[GFN1-xTB (tight binding)] In2Ga2AlP5 (space group #44) (remark: without LO-TO splitting): maximum zone-center phonon frequency (no LO-TO splitting) = 391 cm⁻¹
[N12] NbAsP (space group C2/m) (remark: without LO-TO splitting): maximum zone-center phonon frequency (no LO-TO splitting) = 399 cm⁻¹
[SevenNet-0 (machine-learned potential)] BaCaOSe (space group #186), at the lattice parameters of BaCaOS (remark: without LO-TO splitting): maximum zone-center phonon frequency (no LO-TO splitting) = 584 cm⁻¹
[MACE-MPA-0 (machine-learned potential)] ordered Ba0.5Ca0.5Se (space group #194) (remark: without LO-TO splitting): maximum zone-center phonon frequency (no LO-TO splitting) = 218 cm⁻¹
[rev-vdW-DF2] galena (PbS) (space group #225) (remark: without LO-TO splitting): maximum zone-center phonon frequency (no LO-TO splitting) = 53 cm⁻¹; vs measured: highest zone-centre phonon 65.04 cm⁻¹ (300 K, zone-centre TO phonon)
[r²SCAN] Ba2TlIO6 (space group #146), at the lattice parameters of Sr2TlIO6 (remark: without LO-TO splitting): maximum zone-center phonon frequency (no LO-TO splitting) = 643 cm⁻¹
[HSE06] InGa2AlAs4 (space group #121) (remark: without LO-TO splitting): maximum zone-center phonon frequency (no LO-TO splitting) = 368 cm⁻¹
[PBEsol] LiAlI4 (space group I-4) (remark: without LO-TO splitting): maximum zone-center phonon frequency (no LO-TO splitting) = 334 cm⁻¹
[PBEsol] Ba2ScO3F (space group #129), at the lattice parameters of Ba2YO3F (remark: without LO-TO splitting): maximum zone-center phonon frequency (no LO-TO splitting) = 588 cm⁻¹
[HSE06] CaLa2Te3 (space group #164) (remark: without LO-TO splitting): maximum zone-center phonon frequency (no LO-TO splitting) = 166 cm⁻¹
[r2SCAN+D3(BJ)] SO3 (space group #14), +0.75% isotropic strain within the (001) plane (remark: without LO-TO splitting): maximum zone-center phonon frequency (no LO-TO splitting) = 1526 cm⁻¹
[r²SCAN] MgPd2In (space group Fm-3m) (remark: without LO-TO splitting): maximum zone-center phonon frequency (no LO-TO splitting) = 246 cm⁻¹
[PET-OMat-S (machine-learned potential)] InAuSn (space group #216) (remark: without LO-TO splitting): maximum zone-center phonon frequency (no LO-TO splitting) = 104 cm⁻¹
[PBEsol] Ba6Sr2MgCa3 (space group #44), +0.75% strain applied along the [100] axis (remark: without LO-TO splitting): maximum zone-center phonon frequency (no LO-TO splitting) = 129 cm⁻¹
[r²SCAN] Ti2VSi3 (space group #38), under biaxial strain of +1.6% in the (100) plane, other dimensions fixed (remark: without LO-TO splitting): maximum zone-center phonon frequency (no LO-TO splitting) = 397 cm⁻¹
[HISS] Sc2SnSb (space group #166), at the lattice parameters of Sc2SnAs (remark: without LO-TO splitting): maximum zone-center phonon frequency (no LO-TO splitting) = 301 cm⁻¹
[PBEsol] WMo8 (space group #139), under biaxial strain of +3.6% in the (100) plane, other dimensions fixed (remark: without LO-TO splitting): maximum zone-center phonon frequency (no LO-TO splitting) = 239 cm⁻¹
[r²SCAN] ordered InAs0.25P0.75 (space group #221), +2% strain applied along the [110] axis (remark: without LO-TO splitting): maximum zone-center phonon frequency (no LO-TO splitting) = 248 cm⁻¹
[HSE06] LaCoAs (space group #109), at the lattice parameters of LaRhAs (remark: without LO-TO splitting): maximum zone-center phonon frequency (no LO-TO splitting) = 243 cm⁻¹
[HSE06] AgCo4Sn (space group F-43m) (remark: doubtful; without LO-TO splitting): maximum zone-center phonon frequency (no LO-TO splitting) = 385 cm⁻¹
[SevenNet-0 (machine-learned potential)] HfAgZn (space group #187) (remark: without LO-TO splitting): maximum zone-center phonon frequency (no LO-TO splitting) = 189 cm⁻¹
[PBEsol] Ca3PbO5 (space group #215) (remark: without LO-TO splitting): maximum zone-center phonon frequency (no LO-TO splitting) = 567 cm⁻¹
[PET-MAD-S 1.6 (machine-learned potential)] CuPb2As3 (space group Cc) (remark: without LO-TO splitting): maximum zone-center phonon frequency (no LO-TO splitting) = 241 cm⁻¹
[MACE-MPA-0 (machine-learned potential)] TiPdNiGa (space group #216) (remark: without LO-TO splitting): maximum zone-center phonon frequency (no LO-TO splitting) = 187 cm⁻¹